DFT results

Y8PtSe3S4 [R-3m], neutral S-on-Se antisite, 32-atom cell, from the pure elements | HSE06 (remark: doubtful: it includes the strain energy of another functional's geometry) | defect formation enthalpy ΔHf -0.35 eV
ordered Ga₀.₅Al₀.₅N(100) [Pca2₁], 10.9 Å film | PBEsol | electron affinity 3.56 eV
Cs3AuO [P63/mmc], (10-10) surface, 13.4 Å film | PBEsol | electron affinity 1.56 eV
Y₅Bi₄Se(110) [I4/m], 20.6 Å film | HSE06 | average DOS within approximately ±0.2 eV of the Fermi level 0.247 states/eV per atom
MgPtSn(101̄0) [P6̄2m], 17.2 Å film | r2SCAN | computed energy gap 0.00 eV
CaV₂O₆ [C2/m], Re substituting for vanadium, 16.7% Re | r2SCAN | lattice parameter a 10.28 angstrom | lattice constant b 3.702 angstrom | c-axis lattice parameter 7.083 angstrom | ⟨dNN⟩ (dopant site, 5-fold coordination) 1.853 angstrom | lattice volume change on a per-atom basis 2.656 %
perovskite-type TbRh₃B, neutral Tb vacancy defect, 35-atom cell | PBEsol | mean outward displacement of first-shell atoms from the defect site -0.003 angstrom | maximum host-atom displacement Δr_max 0.022 angstrom
CaMg₂Rh [Cmcm], neutral Ca vacancy defect, 32-atom cell, from the pure elements | r2SCAN (remark: doubtful) | defect formation enthalpy ΔHf 2.58 eV
Pb₃O₄ [Pbam], Be substituting for O (3-fold site), 1 in 16 | MS-PBEl | computed max. energy gap near EF 0.233 eV | computed energy of the lowest unoccupied state relative to the highest occupied state 0.233 eV; vs observed: undoped Pb3O4 (red lead, P42/mbc): band gap 2.25 eV
Ca₂CrTaO₆ [C2/m], neutral Cr vacancy defect, 40-atom cell, from the pure elements | SOGGA11 (remark: not the ground state; doubtful: it includes the strain energy of another functional's geometry) | defect formation enthalpy ΔHf 5.26 eV
IrCoZn₆ [Pmm2] | HISS | average DOS within approximately ±0.4 eV of the Fermi level 0.301 states/eV per atom
IrGe(110) [Pnma], 7.5 Å film | r2SCAN | computed energy gap 0.00 eV; vs observed: bulk IrGe (Pnma): band gap 0 eV (a metal, no gap)
YNi₄Sb₂(100) [P4₂/mnm], 11.1 Å film | LDA | computed energy gap 0.00 eV
Nb5CoRu5Pt [Imm2] | HSE06 | computed energy gap 0.00 eV
TiNi₅Si [P4/mmm], neutral Ni-on-Ti antisite, 28-atom cell, from the pure elements | r2SCAN | defect formation enthalpy ΔHf 2.28 eV
TlMo₂O₂Cl₇ [P1̄], Sc substituting for Mo (5-fold site), 1 in 8 | DD-RSH-CAM (remark: doubtful: the result may have an error that comes from the set-up or the analysis) | highest spin moment of any atom 0.802 μ_B
IrNi [R3̄m] | HSE06 | computed energy gap 0.00 eV
RuRhZnSn [F-43m], Ag substituting for Zn, 1 in 8 | PET-OMat-S (machine-learned potential) | substitution energy 1.26 eV
gamma-LiFeO₂ | r2SCAN+rVV10 | average DOS within approximately ±0.2 eV of the Fermi level 0.086 states/eV per atom | degree of spin polarisation around EF -3.84 % | highest spin moment of any atom 4.141 μ_B; vs observed: ordered moment 4.5 μB (tetragonal, for Fe, 77 K)
ordered Si₀.₅Ge₀.₂₅Sn₀.₂₅ [R3̄m], Sb substituting for Si (next to 3 Ge and 1 Sn), 1 in 16 | MS-B86bl | average DOS within approximately ±0.4 eV of the Fermi level 0.164 states/eV per atom
MgZnGa [P-6m2], (11-20) surface, 13.0 Å film | r2SCAN | surface energy γ 0.94 J/m2
BaMgY₂O₅(100) [Immm], 7.5 Å film | PBEsol | ionization potential (IP) 4.05 eV
antiperovskite Ca3SnO [Pm-3m], Ba substituting for Ca, 1 in 21 | HSE06 | computed max. energy gap near EF 0.234 eV | computed energy of the lowest unoccupied state relative to the highest occupied state 0.234 eV
MgAlB₄ [P6/mmm], Tl substituting for Al, 1 in 4 | r2SCAN | lattice parameter a 3.078 angstrom | c-axis lattice parameter 6.890 angstrom | ⟨dNN⟩ (dopant site, 12-fold coordination) 2.488 angstrom | lattice volume change on a per-atom basis 6.166 %
Tl₂MnCl₂Br₄(101) [I4/mmm], 5.7 Å film | HISS | highest spin moment of any atom 3.561 μ_B
InGaAsSb(010) [Cm], 10.8 Å film | HSE06 | ionization potential (IP) 5.08 eV
RhSbO₄(100) [I4₁md], 9.8 Å film | HISS+SOC (remark: doubtful) | electron affinity 6.07 eV
Li₂AlPt₃Pd₆ [C2/m] | HISS | atomic volume 14.4 Å3/atom
Mg5Ag6Al [C2/m], neutral Al-on-Ag antisite (next to 6 Ag, 1 Al and 7 Mg), 24-atom cell | r2SCAN (remark: doubtful: the result may have an error that comes from the set-up or the analysis) | mean outward displacement of first-shell atoms from the defect site 0.006 angstrom
NiIn₂ [Fddd] | PBEsol (remark: without LO-TO splitting) | highest Γ-point phonon frequency 219 cm-1
ZnHg3Ge2Te8 [C2] | optB88-vdW (remark: doubtful: it includes the strain energy of another functional's geometry) | formation energy per atom -0.09 eV per atom
Au₃Zn₁₃ [Amm2] | HSEsol (remark: doubtful) | average DOS within approximately ±0.4 eV of the Fermi level 0.241 states/eV per atom